DFT results

With r2SCAN, we obtain for RaGe in #63 a volume of 35.8 Å^3/atom.
Calculations on Sc3NiSi3 in #12 with r2SCAN yield a volume of 16.7 Å^3/atom.
Calculations on alpha-bismuth telluride (no spin) with rev-vdW-DF2 yield a volume of 34.9 Å^3/atom. Measurements on Bi2Te3 (R-3m) find a volume of 33.87 Å³/atom (diffraction).
Calculations on SiI2Br in #62 with r2SCAN+rVV10 yield a volume of 39.0 Å^3/atom.